{"formula": "cubic TiBaO3", "sg": "Pm-3m, no. 221", "observed": "volume 12.86 Å³/atom (diffraction)", "xc": "SevenNet-0 (machine-learned potential)", "mean atomic volume [A^3/atom]": 13}
{"formula": "WTaS4", "sg": "P-6m2, no. 187", "case": "biaxial ε∥ = +1.5%, (0001) plane", "xc": "rev-vdW-DF2", "mean atomic volume [A^3/atom]": 19}
{"formula": "Ge2ZrSnO6", "sg": "Fm-3m", "xc": "DFT (LDA)", "mean atomic volume [A^3/atom]": 13}
{"formula": "ZrHfSrBaO6", "sg": "F-43m, no. 216", "xc": "DFT (PBE)", "mean atomic volume [A^3/atom]": 15}